Simulation summary

Sb4S3 (space group R-3m), (0001)-plane biaxial strain: +2% | r2SCAN+rVV10 | unit-cell edge length a 4.106 Å | c-axis length 38.24 Å | density 5.204 g cm⁻³ | mean nearest-neighbor separation 2.787 Å | shortest S–neighbor distance in the first coordination shell 2.720 Å | longest S bond length in the first coordination shell 2.909 Å
Sc2MnIr3 (space group P-3m1) | r²SCAN | average volume per atom 16 Å3/atom
C14H8CuP6O2 (space group P-1), pressurized to 3 GPa | HSE06+D3(BJ) | density of states within about 0.4 eV of the Fermi energy 0.071 states/eV per atom
Zn4CdSe3Te2 (space group Cm), (001)-plane biaxial strain: +1.6% | HSE (remark: doubtful) | hole conductivity effective mass (directional harmonic mean) 0.297 m_0
Na2LiSbSe4 (space group I-4) | LDA | formation energy per atom -0.7 eV per atom
Sc5SbBi4 (space group I4/m) | r²SCAN | average volume per atom 27 Å3/atom
tetragonal zirconium oxide sulfide (space group P4/nmm) | PBEsol+U | computed band gap 0.6 eV
SnZrSSe3, ultrathin sheet | HSE | computed direct gap E_g,dir 1.251 eV
PbGe7SeTe7 (space group Cm), -3% strain applied along the [100] axis | r²SCAN (remark: doubtful: the cell's symmetry or starting geometry may have kept it from a lower structure) | b 4.152 Å | c-axis length 15.68 Å | density 6.047 g cm⁻³ | shortest Pb–neighbor distance in the first coordination shell 3.035 Å | longest Pb bond length in the first coordination shell 3.440 Å | mean transverse normal strain 2.287 %
Sc2Ni2Ge3 (space group Cmcm) | GGA-PBEsol | lowest ω_opt(Γ) (< 0 if imaginary) 67.96 cm^-1
AuNaCaGeS4 (space group C2), (010)-plane biaxial strain: -4.5% | GGA-PBEsol | average volume per atom 22 Å3/atom
HgAgCr4Se8 (space group F-43m) | GGA-PBEsol | magnetization M 0.8 μB per atom
NbPt3 (space group Pmmn) | PET-OMat-S (machine-learned potential) | average volume per atom 16 Å3/atom; vs experiment: NbPt3 (P21/m): volume 15.35 Å³/atom (diffraction)
Co6Ir3MoNb2 (space group Pmmm), (001)-plane biaxial strain: -2.4% | r²SCAN (remark: doubtful) | energy relative to the unstrained structure 18.16 meV/atom | mean in-plane stress σ_∥ (positive = tensile) -9.911 GPa
Pb7SnSe4Te4 (space group Pm) | rev-vdW-DF2 | computed band gap 0.3 eV
beta-Y2NCl3 (space group C2/m), uniaxially strained by +2.4% along [010], zero transverse strain | GGA-PBEsol | hole conductivity effective mass (directional harmonic mean) 2.371 m_0 | energy relative to the unstrained structure 3.549 meV/atom | longitudinal stress in uniaxial tension (+) or compression (−) 2.186 GPa
MgHg2Te3 (space group I4/mmm) | GGA-PBEsol | average volume per atom 27 Å3/atom
In2Te (space group P63/mmc), with the lattice vectors of In2Se | r²SCAN | mean nearest-neighbor separation 3.038 Å | average distance from the Te site to its 6 nearest neighbors 3.057 Å
Al3CuNb2 (space group R-3m) | MACE-MPA-0 (machine-learned potential) | bulk elastic modulus 145 GPa
BiSeI (space group P21/m), -0.5% biaxial strain in the (100) plane | LAK | hole conductivity effective mass (directional harmonic mean) 2.566 m_0
SnInSc4C2 (space group P-6m2) | r2SCAN+SOC | average volume per atom 18 Å3/atom
ReWNb2Te8 (space group Pmm2) | LDA | density of states within about 0.4 eV of the Fermi energy 0.580 states/eV per atom
YBa5C6 (space group C2/m), uniaxially strained by +1.5% along [010], zero transverse strain | r²SCAN | density of states within about 0.4 eV of the Fermi energy 1.075 states/eV per atom
C18H12N4 (space group P-1), at 2 GPa | rVV10 | hole conductivity effective mass (directional harmonic mean) 0.528 m_0
In2MgSiO6 (space group R-3), with the lattice vectors of MgY2SiO6 | r2SCAN+rVV10 | computed direct gap E_g,dir 2.694 eV
Ti2YN3 (space group I4/mmm), +2% equibiaxial strain in (001), other strain components zero | r²SCAN | energy relative to the unstrained structure 13.92 meV/atom | mean in-plane stress σ_∥ (positive = tensile) 9.714 GPa
C22H24S2 (space group P-1), pressurized to 3 GPa | r2SCAN+rVV10 | average volume per atom 8 Å3/atom; vs experiment: C22H24S2 (P-1) at ambient pressure: volume 9.79 Å³/atom (300 K, diffraction)
MnCo7 (space group Fm-3m), at 6 GPa | OFR2 | density of states within about 0.2 eV of the Fermi energy 1.210 states/eV per atom | spin polarisation of the electronic states near the Fermi level -21.26 % | maximum spin magnetic moment on a single atom 2.377 Bohr magnetons
SnHf3O2 (space group C2/m) | rMS-RPBEl | density of states within about 0.4 eV of the Fermi energy 0.378 states/eV per atom
CdTiWO6 (space group P-31c) | GGA-PBEsol | elastic tensor component C13 77.72 GPa | elastic tensor component C33 134.8 GPa | elastic tensor component C44 40.65 GPa | polycrystalline Poisson's ratio ν (Hill average) 0.320 | aggregate compressional wave velocity V_P 5.486 km/s | aggregate shear-wave velocity V_S 2.820 km/s
Al2CuAg2 (space group I4/mmm), with the lattice vectors of Ag2CuIn2 | r²SCAN | density of states within about 0.2 eV of the Fermi energy 0.339 states/eV per atom
Cu3GeO4 (space group I-42m) | TM | magnetization M 0.1 μB per atom